DFT results

| formula | symmetry | case | theory | result | expt. |
|---|---|---|---|---|---|
| tetradymite (Bi$_2$Te$_2$S) | R$\bar{3}$m, #166 | Si$_{\mathrm{S}}$ center, 25% Si | HSE06+D3(BJ) | calculated maximum gap around the Fermi energy 0.290 eV | undoped Bi2Te2S (R-3m): band gap 0.22 eV (polycrystal, from the Seebeck coefficient against temperature) |
| Ga6P3AsSb2 | P3m1 | - | revM11 | calculated maximum gap around the Fermi energy 4.707 eV; calculated HOMO-LUMO gap 4.707 eV | - |
| RbKAuP | Amm2 | neutral K-on-Au antisite, 32-atom cell | r²SCAN | calculated maximum gap around the Fermi energy 0.871 eV; calculated HOMO-LUMO gap 0.871 eV | - |
| ordered MgSnP$_{0.5}$As$_{1.5}$ | C2, #5 | Bi$_{\mathrm{Sn}}$ center, 1 in 8 | HLE17 | calculated maximum gap around the Fermi energy 0.379 eV; calculated HOMO-LUMO gap 0.000 eV | - |
| Hg$_2$Zn$_4$S$_3$Se$_3$ | P1, #1 | neutral v$_{\mathrm{Hg}}$ center (next to 4 S), 24-atom cell | TM | calculated maximum gap around the Fermi energy 1.149 eV; calculated HOMO-LUMO gap 0.000 eV | - |
| 6H-SiC | P6$_3$mc, #186 | Ge$_{\mathrm{C}}$ center (site 1 of 3), 4.17% Ge | HLE17 | calculated maximum gap around the Fermi energy 1.153 eV; calculated HOMO-LUMO gap 1.153 eV | undoped SiC (6H, P63mc): band gap 3.02 eV (indirect) |
| wurtzite-stannite Cu$_2$HgGeS$_4$ | - | Se$_{\mathrm{S}}$ center (site 2 of 3), 1 in 16 | HSE | calculated maximum gap around the Fermi energy 1.177 eV; calculated HOMO-LUMO gap 1.177 eV | undoped Cu2HgGeS4 (high-temperature orthorhombic, Pmn21): band gap 1.6 eV |
| Y$_6$IrO$_{12}$ | R$\bar{3}$, #148 | Hf$_{\mathrm{Y}}$ center, 1 in 12 | HSE | calculated maximum gap around the Fermi energy 2.244 eV; calculated HOMO-LUMO gap 1.335 eV; net μ$_{spin}$ per cell 5 μB; highest spin moment of any atom 1.280 μB | - |
| ordered Ga$_{0.4}$Al$_{0.6}$N | I4/mmm, #139 | Zn$_{\mathrm{Al}}$ center (site 1 of 2), 1 in 15 | HSE | calculated maximum gap around the Fermi energy 3.039 eV; calculated HOMO-LUMO gap 0.000 eV | Ga0.4Al0.6N (alloy, P63mc): band gap 5.0 eV (film, 10 K, band-edge photoluminescence peak) |
| Sr5Cu2O8 | I4/mmm | Ca substituting for Sr (site 2 of 2), 1 in 15 | DD-RSH-CAM+SOC | calculated maximum gap around the Fermi energy 3.786 eV; calculated HOMO-LUMO gap 3.786 eV | - |
| ordered In$_{0.2}$Al$_{0.8}$As$_{0.2}$Sb$_{0.8}$ | R3m, #160 | - | LC-ωPBE | calculated maximum gap around the Fermi energy 4.976 eV; calculated HOMO-LUMO gap 4.976 eV | - |
| Ga4Al3P7 | Imm2 | neutral P vacancy (site 1 of 4), 28-atom cell | HSE | calculated maximum gap around the Fermi energy 0.763 eV; calculated HOMO-LUMO gap 0.000 eV | - |